Calculated properties

Crystal, Space group, System, measured, Functional, Mean atomic volume [Å3/atom]
Sn2VO5, "C2/m, monoclinic", -, -, r²SCAN+U+rVV10, 12.0
MoSiC2, "R3m, rhombohedral", -, -, r2SCAN, 10.3
BaAgP, "P-6m2, hexagonal", -, BaAgP (P63/mmc): volume 25.76 Å³/atom (diffraction), HSEsol, 25.3
PAt3O4, "P-1, triclinic", -, -, r²SCAN+rVV10, 23.3
Zn2MnWS6, "P1, triclinic", -, -, r²SCAN+rVV10, 19.4
SrCaFeNbO6, C2/c, -, -, r²SCANh, 12.1
Ga2ZrO3, P-31m, -, -, r2SCAN, 15.5
Sc2CrMoN5, P-1, -, -, r2SCAN, 11.3
BaSb2Te4, "Pnma, orthorhombic", -, -, HSEsol, 34.2
BaCoInO4, P21, -, -, r²SCAN+U, 14.2
CoI2O8, "Ama2, orthorhombic", -, -, r²SCAN+U, 13.6
ZnPdScF7, "P2_1/c, monoclinic", -, -, r2SCAN, 11.9
SnMo2Se5, "P312, trigonal", -, -, r²SCAN+rVV10, 23.1
HfGe4Bi5, "Pma2, orthorhombic", nonmagnetic calculation, -, r²SCAN+rVV10, 28.2
Au2Ir2Te5, "Pm, monoclinic", -, -, r²SCAN+rVV10, 23.8
Ba4Bi2O, I4mm, -, -, r²SCAN+rVV10, 37.1
Co5Pd3, "P4/mmm, tetragonal", -, -, r2SCAN, 12.5
Te2Se, "P6_3mc, hexagonal", -, -, r²SCAN+rVV10, 30.5
Fe3NS2, "C2, monoclinic", -, -, r2SCAN, 15.5
CoNiGe, "Pnma, orthorhombic", -, -, r2SCAN, 11.6
PtTiF4, "P-1, triclinic", -, -, r²SCAN+U, 13.0
IrSbTe4, "P2_1/c, monoclinic", -, -, r²SCAN+rVV10, 28.9
BaHf5Sn3, P4/mmm, -, -, r2SCAN, 25.4
Ba3CaGeN4, "C2, monoclinic", -, -, r2SCAN, 20.0